DFT results

Q: What does PBEsol give for the (11-20) face of Li5In4 in No. 164 (9.4 Å thick layer)?
A: The surface energy γ is 0.70 J/m^2.

Task: estimate the PBEsol result for a Cd_{Mn} center (12-fold site) in Mg2Mn2N in No. 65 (1 in every 12 substituted).
Answer: mean density of states in a window of roughly ±0.4 eV centred on EF 0.648 states/eV per atom, spin polarization P close to the Fermi level -7.01 %, M_tot per cell 3.64 μB and max. atomic spin moment ms 3.833 μB

Q: What does WC give for Li4SrN2 in I41/amd?
A: The orientationally averaged effective hole mass (harmonic average) is 4.180 m0, the G_VRH is 31.64 GPa, the polycrystalline Young's modulus (Hill) is 80.19 GPa, the second-order elastic constant C11 is 132.4 GPa and the second-order elastic constant C12 is 14.06 GPa.

Task: estimate the WC result for the (0001) face of hexagonal La2O3 in No. 164 (6.0 Å thick layer).
Answer: valence band maximum below the vacuum level 5.47 eV

Task: estimate the PBEsol result for a neutral Se_{i} center in Se in No. 152 (27-atom host supercell).
Answer: calculated E_gap (HOMO-LUMO) 0.000 eV

Task: estimate the r2SCAN result for the (010) face of SiO2 in No. 33 (14.1 Å thick layer).
Answer: electron affinity χ 3.94 eV
In the lab, SiO2 (amorphous) shows an electron affinity of 0.9 eV (298 K).

Q: What does PBE give for the (10-10) surface of Al6SbP2As3 in P31m (12.0 Å film)?
A: The electron affinity χ is 3.77 eV.

Q: What does WC give for the (100) surface of Si2CGe in Pmn21 (6.9 Å film)?
A: The electron affinity χ is 4.46 eV.

Task: estimate the PBEsol result for BaAu5 in No. 191 (remark: doubtful: the k-mesh, or the interpolation on it, may be too coarse).
Answer: mean atomic volume 21.4 Å3/atom
As measured, it has a volume of 21.23 Å³/atom (diffraction).

Task: estimate the PBE result for the (100) face of FeB-type HfSi in No. 62 (10.2 Å thick layer) (remark: doubtful: it includes the strain energy of another functional's geometry).
Answer: surface energy γ 2.50 J/m^2

Q: What does PBEsol give for the (010) face of ordered Sn0.5Si0.5O2 in No. 65 (6.4 Å thick layer)?
A: The valence band maximum below the vacuum level is 7.57 eV.

Task: estimate the PBE result for Li4Cd2SiGeO8 in No. 6 (remark: doubtful: it includes the strain energy of another functional's geometry).
Answer: E_form -1.94 eV atom⁻¹

Task: estimate the PBEsol result for the (110) face of W2CoNi in No. 47 (6.4 Å thick layer).
Answer: workfunction 5.20 eV

Q: What does PBE give for a (100) film of Hf4PtCd (about 12 Å thick ({001} on the underlying tetragonal axes), with Ta for the outermost Hf)?
A: The workfunction is 3.97 eV.

Q: What does optB88-vdW give for the (010) surface of Sc4AlInN6 in Pmmn (14.2 Å film)?
A: The valence band maximum below the vacuum level is 3.63 eV.

Task: estimate the PBEsol result for a neutral V_{N} center (next to 6 Hf) in Hf3ZrC2N2 in No. 25 (32-atom host supercell).
Answer: mean density of states in a window of roughly ±0.4 eV centred on EF 0.226 states/eV per atom